{"formula": "HfSnO4", "sg": "Cmmm", "case": "+2.4% uniaxial strain along [001]", "xc": "PET-MAD-S 1.6+D3(BJ) (machine-learned potential)", "strain-induced change in total energy [meV atom⁻¹]": 7.177, "uniaxial stress (tension positive) [GPa]": 7.836}
{"formula": "Pb2ZnCl6", "sg": "I4/mmm, tetragonal", "xc": "DFT (LDA)", "volume per atom [Å³ per atom]": 22.1}
{"formula": "type-VIII clathrate Si", "case": "at 0.5 GPa", "xc": "SCC-DFTB (tight binding)", "hole eff. mass (directional harmonic avg.) [m_0]": 1.410, "observed": "Si (Fd-3m) at ambient pressure: hole mass = 0.49 m_e (300 K)"}
{"formula": "Cr7MoN8", "sg": "Cm, monoclinic", "case": "+0.75% biaxial strain in the (001) plane", "xc": "DFT-PBE", "remark": "doubtful", "density of states N(E) averaged over approximately E_F ± 0.4 eV [states/eV per atom]": 0.621, "strain-induced change in total energy [meV atom⁻¹]": 1.398, "mean in-plane stress σ_∥ (positive = tensile) [GPa]": 3.608}
{"formula": "BiCl3", "sg": "P-31m", "xc": "HSE06@PBE", "calculated min. direct gap [eV]": 3.900}
{"formula": "HfNbO4", "sg": "Pmmn, orthorhombic", "case": "+1.5% biaxial strain in the (001) plane", "xc": "PET-OMAD-S (machine-learned potential)", "volume per atom [Å³ per atom]": 10.8}
{"formula": "Mg2ZnO3", "sg": "P-3m1, trigonal", "case": "+1.2% biaxial strain in the (0001) plane", "xc": "HSE06@PBE", "calculated band gap [eV]": 5.16}
{"formula": "Ti3VO8", "sg": "Immm", "case": "+0.5% uniaxial strain along [010]", "xc": "CHGNet 0.3.0 (machine-learned potential)", "strain-induced change in total energy [meV atom⁻¹]": 0.246, "uniaxial stress (tension positive) [GPa]": 1.421}
{"formula": "cubic perovskite PbSnO3", "xc": "HSEsol", "calculated min. direct gap [eV]": 3.567, "observed": "PbSnO3 (Fd-3m): band gap = 2.8 eV (powder, UV-vis diffuse reflectance)"}
{"formula": "Al2PAs", "sg": "R3m, rhombohedral", "case": "+1% biaxial strain in the (0001) plane, other dimensions held", "xc": "HSE06@PBE", "calculated band gap [eV]": 2.12}
{"formula": "hexagonal GaTe", "sg": "P63/mmc", "xc": "DFT (LDA)", "volume per atom [Å³ per atom]": 28.7, "observed": "GaTe (C2/m): volume = 29.94 Å³/atom (diffraction)"}
{"formula": "Al2NP", "sg": "P3m1, trigonal", "case": "at 1.5 GPa", "xc": "PET-OMAD-S (machine-learned potential)", "volume per atom [Å³ per atom]": 14.7}